According to r2SCAN+rVV10, Zr3Ag4Zn2 in Cccm has an incompressibility of 119 GPa.

At the r2SCAN level, A15 Cr₃Ge shows a net magnetic moment μ of 0.00 μ_B/atom.

At the r2SCAN, with independent particles level, TiMnZnGa in Pmmm shows a k (film, λ = 193 nm) of 2.58 and a 193 nm refractive index (RI) of the film of 1.57.

At the r2SCAN level, the CaCuSi₂(100) surface in Cmcm shows a surface energy of 0.96 J/m².

At the r2SCAN level, Y3ZrN4 in C2/m shows a net magnetic moment μ of 0.00 μ_B/atom.

According to r2SCAN+rVV10, for the best-conducting or the mean polarisation, Sc2BiSe in P63/mmc (remark: above a zero of ε1 at 1.19 eV that is too damped to count) has a lowest plasmon energy ħω_p (highest-conductivity or averaged polarization) of 16.27 eV.

At the the Boltzmann equation for a metal (r2SCAN, scaled by Ziman's formula, with PBEsol's spin-orbit correction) level, Y3Te4 in Cmmm shows a Ziman resistivity ρ_e-ph at T = 77 K (r²SCAN plus SOC correction, if any) of 6.13 μΩ-cm.

At the r2SCAN level, the (100) surface of Ba11Mg8Bi14 in C2/m (remark: perhaps lowered by a distortion) shows a surface energy of 0.48 J/m².

According to r2SCAN, PrFeCo4 in P-6m2 (remark: 4f moments left out) has a net magnetic moment μ of 1.51 μ_B/atom.

At the r2SCAN level, the FeIr₂(110) surface in Immm shows a work function φ of 5.27 eV.

At the PBEsol, with independent particles level, Sc3Mo4 in I4/mmm (gap: HSE06, wavelength: 365, period: 100, width: 30, height: 150) shows a 365 nm refractive index (RI) of the film of 3.00 and a k (film, λ = 365 nm) of 3.39.

At the r2SCAN+rVV10 level, the (10-10) surface of hexagonal BaTiS3 in P63/mmc shows a work function φ of 4.40 eV.

According to r2SCAN, Y₂Mo₄O₁₅ in P2₁/c has a V/N of 15.9 Å^3/atom. As measured, it has a volume of 15.79 Å³/atom (293 K, diffraction).

At the r2SCAN level, tetragonal SrHfO₃ in I4/mcm shows a net magnetic moment μ of 0.00 μ_B/atom.

At the r2SCANh level, Rb₄NaNb₅O₁₅ in Pm shows a formation energy from the elements of -2.70 eV/atom.

According to r2SCAN, AgMgGaSe₃ in Cc has a net magnetic moment μ of 0.00 μ_B/atom.

At the Meep, on r2SCAN level, ZnInGeAs₃ in Cm shows an ER of the wire-grid polarizer (WGP) at 365 nm of 34.9 dB and a WGP transmission T (λ = 365 nm) of 61 %.

At the r2SCAN level, the (110) surface of Nb3Au2 in I4/mmm shows a work function φ of 4.66 eV.

At the rev-vdW-DF2 level, ZrSb in Cmcm shows a crystallographic density D_x of 7.55 g/cm^3, a decomposition energy ΔE_d (compound minus competing phases) of 9 meV/atom and a density of states at the Fermi level of 0.71 per eV per atom.

At the r2SCAN level, the MoCoB(210) surface in Pnma (nonmagnetic calculation) shows a surface energy of 3.26 J/m².

At the r2SCAN+rVV10 level, Cd4TeSe3 in P-43m shows a net magnetic moment μ of 0.00 μ_B/atom.

At the HSE06 with spin-orbit coupling level, SnGeSe₂ in R3m shows a reciprocal-space spacing of the Weyl points (WPs) closest to the Fermi level with the HSE06 hybrid functional of 0.00 Å⁻¹ and a common logarithm of the number of conduction electrons per cubic centimetre at room temperature at the HSE06 level of 17.8.

According to r2SCAN, Ni₃V₂O₈ in Cmce has a V/N of 10.5 Å^3/atom. In the lab, it shows a volume of 10.70 Å³/atom (diffraction).

At the r2SCAN+rVV10, for the best-conducting or the mean polarisation level, Nd₄SbTe₃ in Cmmm shows a lowest plasmon energy ħω_p (highest-conductivity or averaged polarization) of 1.70 eV.

At the isotropic Eliashberg theory in r2SCAN level, SrCu₄Si₃ in P4/mmm (spin-orbit: if heavy) shows a T_c from the isotropic Eliashberg equations using r2SCAN with any SOC correction applied of 0.2 K.

At the r2SCAN, of the electrons alone, at long wavelengths level, delta-SrSiO₃ shows a birefringence of 0.027 and a refractive index n of 1.653. In experiments on SrSiO3 (monoclinic), the refractive index is 1.599 (at 589 nm, smaller of two listed indices).

According to r2SCAN+rVV10, luzonite-type In₃GaAs₄ in P4̄3m has an incompressibility of 63 GPa.

According to r2SCAN, CaNi₃ in R3̄m (remark: the magnetic order is undecided) has a net magnetic moment μ of 0.26 μ_B/atom.

At the r2SCAN+U, with HSE06's ε∞ level, Li₂Al₂CrSbO₈ in Cm shows a highest optical phonon frequency for q → 0 including the nonanalytic term of 843 1/cm.

According to TASK, Mg3CdTe4 in P-4m2 has a calculated difference between the minimum direct gap and the fundamental gap with the TASK functional of 0.00 eV.

According to r2SCAN+rVV10, the RbPb₂Sn₂(114) surface in I4/mmm has a work function φ of 3.51 eV.

According to HSE06+D3, ZnBeTe₂ in P4̄m2 has a calculated VBM–CBM gap of 2.36 eV.